DFT results

Crystal	Space group	System	Method	Result	observed
BeZnTe2	P3m1	-	DFT (PBEsol)	a 4.115 Å; lattice parameter c 6.813 Å; ρ_calc 5.477 g/cm^3; average nearest-neighbor distance 2.487 Å	-
Na2MnCl4	Pbam	+3% uniaxial strain along [001]	DFT (PBE)	a 6.953 Å; b-axis length 11.85 Å; lattice parameter c 3.988 Å; ρ_calc 2.453 g/cm^3; average nearest-neighbor distance 2.626 Å; smallest first-neighbour distance of manganese 2.473 Å	Na2MnCl4 (Pbam): a = 6.93, b = 11.86, c = 3.86 Å (diffraction, on the paper's own axes); unstrained Na2MnCl4 (Sr2PbO4 type, Pbam): density = 2.53 g/cm³ (single crystal, flotation in toluene)
PbSi5N8	R-3m, no. 166	-	DFT (PBEsol)	a 5.652 Å; lattice parameter c 14.27 Å; ρ_calc 5.800 g/cm^3; average nearest-neighbor distance 1.856 Å; smallest first-neighbour distance of lead 2.136 Å; longest Pb bond length in the first coordination shell 2.136 Å	-
ordered Ga1.5Al0.5NP	P3m1, no. 156	-	DFT (PBEsol)	a 3.491 Å; lattice parameter c 11.51 Å; ρ_calc 4.460 g/cm^3; average nearest-neighbor distance 2.063 Å	-
InGaPI	P4mm, no. 99	-	rev-vdW-DF2	a 3.651 Å; lattice parameter c 8.140 Å; ρ_calc 5.241 g/cm^3; average nearest-neighbor distance 2.830 Å	-
Y2Se3	Pnma	-1% biaxial strain in the (001) plane	rev-vdW-DF2	a 10.99 Å; b-axis length 3.965 Å; lattice parameter c 11.01 Å; ρ_calc 5.741 g/cm^3; average nearest-neighbor distance 2.876 Å; smallest first-neighbour distance of yttrium 2.858 Å	unstrained Y2Se3 (Fddd): density = 5.13 g/cm³
TiMoN2	P-3m1, no. 164	+1% equibiaxial strain in (0001)	DFT (PBE)	a 2.893 Å; lattice parameter c 5.543 Å; ρ_calc 7.103 g/cm^3; average nearest-neighbor distance 2.155 Å; smallest first-neighbour distance of titanium 2.139 Å; longest Ti bond length in the first coordination shell 2.139 Å	-
ordered Si0.5Ge0.5	R-3m, no. 166	-	DFT (PBE)	a 3.971 Å; lattice parameter c 19.42 Å; ρ_calc 3.784 g/cm^3; average nearest-neighbor distance 2.397 Å; smallest first-neighbour distance of germanium 2.431 Å; longest Ge bond length in the first coordination shell 2.495 Å	-